DFT results

Ni2AgCuSn4 [P2/m, #10]
functional: r²SCAN
formation energy from the elements: -0.07 eV per atom

ordered In0.875Ga0.125Te0.5Se0.5 [Pm, #6]
functional: r²SCAN+D3(BJ)
calculated smallest direct gap: 0.492 eV

ZnTlScO4 [R3m, #160]
functional: SevenNet-l3i5+D3(BJ) (machine-learned potential)
lowest optical-branch frequency at the BZ center (negative for an imaginary mode): 65.44 1/cm

CuSnAl2S5 [P3m1, #156]
functional: r²SCAN+rVV10
D(E) averaged from about 0.2 eV below to about 0.2 eV above EF: 0.305 states/eV per atom

SiNbTa2O8 [P-4m2]
functional: PET-OMat-S (machine-learned potential)
remark: without LO-TO splitting
maximum zone-center phonon frequency (no LO-TO splitting): 672 1/cm

In5PSb4 [R3m]
functional: PBE+D3
mean atomic volume: 33.8 Å³/atom

InSc3O6 [Cm]
functional: SevenNet-l3i5 (machine-learned potential)
lowest optical-branch frequency at the BZ center (negative for an imaginary mode): 64.94 1/cm

vacancy-ordered double perovskite cesium hexachlorostannate(IV) [Fm-3m, #225]
functional: r²SCAN
mean atomic volume: 32.0 Å³/atom
experimental value: volume 30.78 Å³/atom (diffraction)

FeSn2 [Fmmm], -2% uniaxial strain along [001]
functional: GGA-PBEsol
maximum first-shell bond length around iron: 2.747 Å
average lateral strain: 0.393 %

Ni5Al3 [Cmmm, #65], (001) in-plane biaxial strain of -3%
functional: LDA
strain energy Es: 21.97 meV/atom
average of the two in-plane principal stresses (tension taken as positive): -11.33 GPa

tungstic oxide (WO3) [P4/nmm, #129], +1% [110] uniaxial strain
functional: GGA-PBEsol
mean atomic volume: 14.0 Å³/atom
experimental value: unstrained WO3 (P4/nmm): volume 13.83 Å³/atom (diffraction)

ordered MgSn0.5Ge0.5O3 [R3, #146], (11-20) in-plane biaxial strain of +1%
functional: MACE-MPA-0 (machine-learned potential)
mean atomic volume: 10.8 Å³/atom